Simulation summary

Task: estimate the r²SCAN result for CuSbS2 (space group C2/c) (no spin).
Answer: mean atomic volume 22 Å3/atom
Experimentally, CuSbS2 (Pnma) has a volume of 20.69 Å³/atom (diffraction).

Task: estimate the r2SCAN+rVV10 result for NaAlTe2 (sodium aluminum telluride) (space group P-4m2).
Answer: magnetic moment 0.0 μB per atom

Q: What does GGA-PBE give for 9R-SiC?
A: The calculated minimum direct band gap is 3.39 eV.
Experimentally, SiC (3C, F-43m) has a smallest direct gap of 5.8 eV (X5v-X1c critical point transition, assigned with band calculation, reflectivity).

Task: estimate the r²SCAN result for MnCoB (manganese cobalt boride) (space group Pnma).
Answer: formation enthalpy -0.3 eV atom⁻¹

Task: estimate the r²SCAN result for the Ni-Zr-Ga compound Ni2ZrGa (space group R-3m).
Answer: crystal density 8.25 g/cm3, cohesive energy (E_coh) 5.00 eV atom⁻¹ and DOS(EF) 0.63 per eV per atom

Task: estimate the r²SCAN result for Li3VS4 (lithium vanadium sulfide) (space group Pmn21).
Answer: formation enthalpy -1.2 eV atom⁻¹

Task: estimate the r2SCAN+rVV10 result for AgLuOSe (space group Pmn21).
Answer: formation enthalpy -2.1 eV atom⁻¹

Q: What does r2SCAN+rVV10, harmonic give for double perovskite YNaCs2Br6?
A: The lowest Γ-point optical phonon frequency (r2SCAN, negative if imaginary) is -13 cm^-1, the maximum Γ-point phonon frequency ω_max (r²SCAN, no non-analytic term correction) is 207 cm^-1, the lowest cell-doubling phonon frequency (r2SCAN, negative if imaginary) is -10 cm^-1, the r2SCAN most negative phonon frequency (0 if no imaginary modes) is -13 cm^-1, the phonon cutoff frequency from r2SCAN is 237 cm^-1 and the r2SCAN octahedral tilt mode frequency (negative if imaginary) is -13 cm^-1.